At the optB88-vdW level, the Ta₂NbCN₂ (112̄0) surface [P3m1] (5.9 Å thick film) shows a density of states within about 0.2 eV of the Fermi level of 0.553 states/eV per atom.
At the PBEsol+D3(BJ) level, a neutral In-site vacancy (V_In) (site 3 of 3) in In₅Al₂Sb₇ [P1] (42-site supercell, all Δμ = 0 relative to the elemental phases) (remark: doubtful: it includes the strain energy of another functional's geometry) shows a defect formation energy of 2.70 eV.
According to HSE06 hybrid DFT, vanadium at the Nb position (site 3 of 3) in BaNb₇O₉ [P4/mmm] (on 1 of 14 sublattice sites) has a density of states within about 0.4 eV of the Fermi level of 0.165 states/eV per atom.
According to HSE06+D3(BJ), a nanosheet of ZrSeTe [P6₃mc] (2 ML) has an electron affinity of 4.83 eV.
At the r2SCAN+SOC level, a neutral Au-site vacancy (V_Au) in Ba₂SrAu [P4/mmm] (supercell size: 32 atoms) shows a density of states within about 0.4 eV of the Fermi level of 1.046 states/eV per atom.
According to DFT (PBEsol), Al2SnTe [I-42d] has a bulk modulus of 45 GPa.
At the MACE-MPA-0 (machine-learned potential) level, Nb at the Mo position (Nb_Mo) in VMoSb₄ [Cm] (on 1 of 6 sublattice sites) shows a substitution energy of -0.67 eV.
When undoped MgGeO3 (Pbca) is measured, the optical gap is 5.68 eV (polycrystal, 295 K, diffuse reflectance). At the r2SCAN meta-GGA level, Hf at the Mg position (Hf_Mg) in post-perovskite magnesium metagermanate [Cmcm] (on 1 of 6 sublattice sites) shows a calculated widest gap near the Fermi level of 2.135 eV and a calculated gap between filled and empty levels of 2.135 eV.